DFT results

Crystal	Symmetry	Case	lab value	Theory	Remark	Result
magnesium sulphide	P63mc	-	-	PBE0@PBE	-	calculated band gap E_g 5.08 eV
C7 Pb1 Si6	R3m	under biaxial strain of -1% in the (0001) plane	-	PBEsol	-	mean density of states in a window of roughly ±0.4 eV centred on E_F 0.041 states/eV per atom; strain energy per atom 3.687 meV per atom; avg. in-plane stress (+ = tension) -5.210 GPa
rutile GeO2	P42/mnm	+1.5% biaxial strain in the (001) plane	unstrained GeO2 (P42/mnm): electronic permittivity = 4.1 (in the basal plane); unstrained GeO2 (crystalline, 6-coordinated Ge, P42/mnm): refractive index = 2.016 (at 589 nm, mean over crystal directions if anisotropic)	PBE	doubtful	relative permittivity ε_r (electronic contribution, averaged over directions) 4.626; zero-frequency electronic refractive index (directional average) 2.151
Co1 Ge1 Ni1 Si1	P21	under biaxial strain of -1% in the (001) plane	-	PBE	-	mean density of states in a window of roughly ±0.2 eV centred on E_F 0.434 states/eV per atom
CSi7	Amm2	+0.5% uniaxial strain along [010]	-	GFN1-xTB (tight binding)	-	calculated band gap E_g 0.00 eV
6H-SiC	P63mc	+2.4% biaxial strain in the (11-20) plane	SiC (6H, P63mc): density = 3.22 g/cm³ (ceramic, commercial pressure-densified, proprietary additives); unstrained SiC (α, 6H, P63mc): a = 3.073, c = 15.07 Å	PBEsol	-	cell parameter a 3.129 Å; lattice constant c 15.47 Å; density ρ 3.094 g/cm3; average nearest-neighbor distance 1.900 Å; minimum first-shell coordination distance d_min of Si 1.899 Å; d_max from Si to its first coordination shell 1.933 Å
LiBSe2	P3m1	-	-	HSE06	-	calculated direct gap E_g,dir 0.825 eV
Ag2 Cr1 Ta2	Fmmm	at 7.5 gigapascals	-	PBE	-	magnetic moment 0.72 μB/atom